First-principles data

When Gd2CuO4 (I4/mmm) is measured, the static permittivity is 13.5 (single crystal, in the basal plane, 300 K, infrared reflectance). According to r2SCAN and HSE06, orthorhombic Gd₂CuO₄ [Cmce] has a static dielectric constant ε_0 of 16.1.
At the r²SCAN level, tetragonal ScZrTaO₆ [P4₂nm] shows a mean energy of the longitudinal polar phonons of 85 meV.
According to r²SCAN, orthorhombic MgSnN₂ has a stiffness coefficient c44 of 65.4 GPa, a stiffness coefficient c55 of 60.8 GPa and a stiffness coefficient c66 of 68.9 GPa.
According to r²SCAN, tetragonal Ca₃ZnO₄ [P4/mmm] (remark: has imaginary modes) has a wavenumber of the most imaginary phonon mode of -170 cm-1, a highest lattice vibrational frequency of 667 cm-1 and a highest LO phonon frequency at Γ of 667 cm-1.
At the r2SCAN+U level, orthorhombic BaNiF₄ [Cmc2₁] shows a root-mean-square displacement of Ba along one axis at 298 K of 0.112 Å, a root-mean-square displacement of Ni along one axis at 298 K of 0.083 Å and a root-mean-square displacement of F along one axis at 298 K of 0.120 Å.
At the r²SCAN level, hexagonal ZnS [P6₃mc] (at a temperature of 600 K) shows a lattice component of thermal conductivity (κ_l) of 11 W m-1 K-1, a lattice thermal conductivity κ_l in the absence of isotopic disorder of 12 W m-1 K-1, a lattice thermal conductivity of a polycrystal with 100 nm grains of 5.7 W m-1 K-1, a lattice heat diffusivity of 5.5 mm²/s, an isochoric volumetric heat capacity of 2.06 MJ/(m³ K) and a heat-capacity-weighted anharmonic phonon linewidth as a percentage of frequency of 4.0.
According to r2SCAN+U, tetragonal Mg₆MnVO₈ [P4/mmm] has a vibrational Helmholtz free energy at 50 K of 69 meV/atom, a vibrational Helmholtz free energy at 100 K of 69 meV/atom, a vibrational Helmholtz free energy at 200 K of 63 meV/atom, a vibrational Helmholtz free energy at 298 K of 51 meV/atom, a vibrational Helmholtz free energy at 600 K of -22 meV/atom and a vibrational Helmholtz free energy at 1000 K of -175 meV/atom.
According to r²SCAN, monoclinic Na₂TeO₃ [P2₁/c] has a static dielectric constant ε_0 of 7.9.